Calculated properties

| compound | space group | system | functional | remark | result | lab value |
|---|---|---|---|---|---|---|
| Lu<sub>2</sub>O<sub>2</sub>Te | P-3m1 | - | HISS+SOC | - | calculated min. direct gap 1.103 eV | - |
| InAl<sub>7</sub>N<sub>5</sub>AsP<sub>2</sub> | Pm | -1% [010] uniaxial strain | GGA-PBEsol | - | energy relative to the unstrained structure 0.772 meV atom⁻¹; stress along the uniaxial loading direction (positive for tension) -1.236 GPa | - |
| CsKCaBrI<sub>3</sub> | Imm2 | - | MACE-MPA-0 (machine-learned potential) | - | atomic volume 47.6 Å³ per atom | - |
| Hf<sub>2</sub>RuZn | Fm-3m | - | HSE | - | formation energy from the elements -0.46 eV per atom | - |
| Zr<sub>4</sub>SiC<sub>2</sub>Sb | P-6m2 | - | MACE-MPA-0 (machine-learned potential) | without LO-TO splitting | maximum zone-center phonon frequency (no LO-TO splitting) 465 cm^-1 | - |
| Na<sub>2</sub>CaGeCl<sub>6</sub> | R3 | ε<sub>biax</sub> = -2.25% in the (0001) plane, all other strains zero | GGA-PBEsol | - | lowest ω<sub>opt</sub>(Γ) (< 0 if imaginary) 73.26 cm^-1; orientationally averaged electronic relative permittivity ε<sub>r</sub>,∞ 3.405; directionally averaged long-wavelength refractive index 1.845; optical birefringence (extraordinary minus ordinary) 0.014 | - |
| K<sub>2</sub>RbLaI<sub>6</sub> | R3 | - | SevenNet-l3i5 (machine-learned potential) | without LO-TO splitting | maximum zone-center phonon frequency (no LO-TO splitting) 115 cm^-1 | - |
| BaCoAsO<sub>6</sub> | P312 | same cell size and shape as BaRhAsO<sub>6</sub> | HISS | - | largest on-site spin moment 2.025 μB | - |
| LaGeN<sub>2</sub>F | Cmcm | - | GW (G0W0 from r2SCAN) | - | calculated band gap E<sub>g</sub> 2.87 eV | - |
| WRu<sub>2</sub>Ir | P4/mmm | - | SevenNet-0 (machine-learned potential) | - | incompressibility 311 GPa | - |
| Ru<sub>2</sub>RhAg | Pmmm | - | GGA-PBEsol | - | S-wave velocity of the polycrystalline material 3.136 km/s; θ<sub>D</sub> from elastic constants 429.7 K | - |
| KMg<sub>2</sub>BO<sub>3</sub>Br<sub>2</sub> | R32 | - | GGA-PBEsol | - | atomic volume 23.0 Å³ per atom | - |
| NbCo<sub>2</sub>Sn | Fm-3m | - | HSE | - | atomic volume 14.7 Å³ per atom | volume 14.56 Å³/atom (diffraction) |
| In2GaAl2N5 | I-4m2 | - | HSE | - | calculated band gap E<sub>g</sub> 2.16 eV | - |
| In<sub>2</sub>GaAl<sub>3</sub>As<sub>4</sub>Sb<sub>2</sub> | Cm | - | MS2 | doubtful: it includes the strain energy of another functional's geometry | formation energy from the elements -0.28 eV per atom | - |
| Ga<sub>3</sub>Al<sub>2</sub>P<sub>2</sub>Sb<sub>3</sub> | R3m | -0.5% (0001) biaxial strain | PET-OMAD-S (machine-learned potential) | - | energy relative to the unstrained structure 0.523 meV atom⁻¹; avg. in-plane stress (+ = tension) -0.668 GPa | - |